Calculated properties

the (0 0 1) monoclinic ZnWO4 surface in P2/c (7.5 Å slab) was studied in HSE06@PBE, where its computed band gap equals 4.6 eV. Within LDA, cubic PdCo2S4 in Fd-3m is found to have a computed band gap of 0.0 eV. MgZn3O4 in Pm-3m was studied in PBE0@PBE, where its computed band gap equals 3.5 eV. In experiments on MgZn3O4 (alloy, P63mc), the band gap is 3.83 eV (film, optical absorption). Within HSE03, monoclinic ordered Zr0.5Ti0.5O2 in Pc is found to have a computed band gap of 4.2 eV. As measured, Zr0.5Ti0.5O2 (alloy, Pbcn) has a band gap of 3.65 eV (diffuse reflectance at room temperature). tetragonal ZrSiO4 in I41/amd was studied in PBE0@PBE, where its computed band gap equals 7.6 eV. When it is measured, the band gap is 7.1 eV (estimate from synchrotron-excited luminescence spectra). Within HSEsol, orthorhombic ScGaAlN3 in Imm2 is found to have a computed band gap of 2.9 eV. the (0001) hexagonal-diamond Ge surface (slab thickness 10.0 Å, H-passivated) was studied in GGA-PBE (remark: doubtful: the gap is so narrow that the bands may be crossed or inverted), where its computed band gap equals 0.1 eV. the (1 1 0) zinc blende GaSb surface in F-43m (8.8 Å slab) was studied in GGA-PBE, where its computed band gap equals 0.5 eV. As measured, bulk GaSb (sphalerite, F-43m) has a band gap of 0.72 eV (at Γ). the (0 1 0) orthorhombic ordered Ta0.5Nb0.5P surface in Imm2 (5.0 Å slab) was studied in GGA-PBE, where its computed band gap equals 0.0 eV. Within GGA-PBE, monoclinic LaAu3SiAl in P2/m is found to have a computed band gap of 0.0 eV. The (11-20) surface of MgZnO2 in P-6m2 (7.0 Å film) was studied in GGA-PBE, where its computed band gap equals 1.3 eV. In the lab, Mg0.5Zn0.5O (alloy) shows a band gap of 4.5 eV (film). The (010) surface of WP2 in Cmc21 (5.6 Å film) was studied in AM05, where its computed band gap equals 0.0 eV. When bulk WP2 (Cmc21) is measured, the band gap is 0 eV (a metal, no gap). Within HSE06@PBE, a 2D sheet of monoclinic ordered WS1.5Se0.5 in Pm (number of layers: 2) is found to have a computed band gap of 1.9 eV. Within rSCAN, the (11-20) rhombohedral ordered Ga0.5Al0.5N surface in R-3m (7.3 Å slab) is found to have a computed band gap of 0.2 eV. Within RPBE, monoclinic Mg2Zn2H5F3 in Cm is found to have a computed band gap of 2.6 eV. the (11-20) trigonal YAlN2 surface in P3m1 (8.6 Å slab) was studied in PBE0@PBE, where its computed band gap equals 3.5 eV. Within GGA-PBE, the (0 1 0) orthorhombic Ni2Si surface in Pnma (3.7 Å slab) is found to have a computed band gap of 0.0 eV. In experiments on bulk Ni2Si (Pnma), the band gap is 0 eV (metallic, no gap). Within HSE, the (11-20) surface of Na3ClI2 in P-3m1 (4.4 Å film) is found to have a computed band gap of 4.6 eV. Within PBE+SOC, the (111) surface of Rh in Fm-3m (6.5 Å film) is found to have a computed band gap of 0.0 eV. Experimentally, bulk Rh (Fm-3m) has a band gap of 0 eV (a metal, no gap). monoclinic NbP2 in C2/m was studied in LDA, where its computed band gap equals 0.0 eV. Within r2SCAN+D4, orthorhombic ordered Cd0.6Zn0.4Se0.2Te0.8 in F222 is found to have a computed band gap of 1.2 eV. Within r2SCAN+rVV10, the (0001) trigonal Te surface (4.0 Å slab) is found to have a computed band gap of 0.0 eV. In experiments on bulk Te (P3221), the band gap is 0.33 eV. Within GGA-PBE, rhombohedral VWCN in R3m is found to have a computed band gap of 0.0 eV. Within WC, orthorhombic ordered Sn0.5Ge0.5TiO4 in Pmmm is found to have a computed band gap of 1.4 eV. hexagonal BiTeCl in P63mc was studied in r²SCAN, where its computed band gap equals 1.5 eV. Experiment gives it a band gap of 0.77 eV (an absorption edge that doping may raise slightly, at 5 K, by infrared transmission, on thin flakes). Within HSE06@PBE, diamond cubic Si in Fd-3m is found to have a computed band gap of 1.1 eV. In the lab, it shows a band gap of 1.17 eV (indirect). the (0 1 0) monoclinic GeSi2N4 surface in P21/m (7.4 Å slab) was studied in PBE+D3, where its computed band gap equals 1.0 eV. Within HSE06@PBE, a 2D sheet of trigonal HfSeS in P3m1 (1 ML) is found to have a computed band gap of 1.6 eV. Within HSE06@PBE, the (11-20) rhombohedral ordered CdSe0.5Te0.5 surface in R3m (8.9 Å slab) is found to have a computed band gap of 2.0 eV. the (11-20) trigonal AgCu surface in P3m1 (8.2 Å slab) was studied in LDA, where its computed band gap equals 0.0 eV. the (0 1 0) orthorhombic TiMo surface in Cmmm (11.7 Å slab) was studied in GGA-PBEsol, where its computed band gap equals 0.0 eV. Within GGA-PBEsol, rhombohedral ordered Sn2.5Ge0.5C2 in R3m is found to have a computed band gap of 0.0 eV.